DFT results

| crystal | symmetry | system | measured | functional | remark | result |
|---|---|---|---|---|---|---|
| V2CN | #164 | -2% strain applied along the [0001] axis | - | DFT-PBEsol | - | cell parameter a 2.792 angstrom; c-axis lattice parameter 10.28 angstrom; density ρ 6.124 g cm⁻³; average nearest-neighbor distance ⟨d_NN⟩ 2.058 angstrom; d_min(V–first shell) 2.049 angstrom; maximum first-shell V–neighbour separation r_max 2.068 angstrom |
| NbMoSSe3 | P3m1 | - | - | GFN1-xTB (tight binding) | - | V/N 18 Å^3/atom |
| baddeleyite-type TiO2 | P21/c | -1.5% biaxial strain in the (010) plane | unstrained TiO2 (P21/c): volume 8.68 Å³/atom (diffraction) | PET-OMat-S (machine-learned potential) | - | V/N 10 Å^3/atom |
| YAlO3 | #8 | - | - | SCAN | doubtful | harmonic mean of the directional hole effective masses 2.801 m0 |
| Sc4Ga3BN8 | #6 | 6 GPa | - | DFT-PBE | - | electron effective mass m* 0.35 m0 |
| MnSn | #123 | - | - | DFT-PBE | - | E_form 0.2 eV per atom |
| PbGe2SnTe5 | #156 | under biaxial strain of +2% in the (0001) plane | - | rev-vdW-DF2 | - | DOS within ~0.2 eV of E_F 0.511 states/eV per atom; elastic strain energy 3.849 meV atom⁻¹; average in-plane stress (σ_xx + σ_yy)/2 (tensile > 0) 0.975 GPa |
| Al2PAs | #160 | - | - | PET-MAD-S 1.6 (machine-learned potential) | - | E_form -0.7 eV per atom |
| Sn5Si7 | #156 | - | - | SevenNet-l3i5 (machine-learned potential) | - | Hill shear modulus 26.33 GPa; Young's modulus (Voigt–Reuss–Hill average) 68.67 GPa; elastic stiffness coefficient c11 93.45 GPa; elastic stiffness coefficient c12 37.91 GPa; elastic stiffness coefficient c13 39.82 GPa; elastic stiffness coefficient c33 103.7 GPa |
| Pb3ZrNb2O9 | #6 | - | - | SCAN | - | calculated VBM–CBM gap 0.0 eV |
| Ti4PtSi3 | #6 | -3% strain applied along the [001] axis | - | SevenNet-l3i5 (machine-learned potential) | - | V/N 16 Å^3/atom |
| SnS2 | #194 | - | SnS2 (P-3m1): density 4.5 g/cm³ (288 to 298 K) | PBE+D3(BJ) | - | density ρ 4.579 g cm⁻³; average nearest-neighbor distance ⟨d_NN⟩ 2.626 angstrom; cell parameter a 3.589 angstrom; c-axis lattice parameter 11.89 angstrom; minimum distance from Sn to any other atom 2.626 angstrom |
| ScInN2 | #166 | - | - | PET-MAD-S 1.6+D3(BJ) (machine-learned potential) | - | elastic stiffness coefficient c44 95.52 GPa |
| alpha-GaN | - | - | electronic permittivity 5.35 (hexagonal, 298 K), refractive index 2.5 (298 K) | DFT-PBEsol | - | frequency of the lowest Γ-point optical mode (negative values denote imaginary frequencies) 137.9 1/cm; average ε_∞ 5.846; polarization-averaged long-wavelength refractive index 2.418 |
| TiZrS4 | #156 | - | - | GLLB-SC | - | electron effective mass m* 1.00 m0 |
| Zr2Ga3Al3 | I-4m2 | +0.8% biaxial strain in the (001) plane | - | DFT-PBEsol | - | DOS within ~0.2 eV of E_F 0.266 states/eV per atom; elastic strain energy 1.568 meV atom⁻¹; average in-plane stress (σ_xx + σ_yy)/2 (tensile > 0) 1.915 GPa |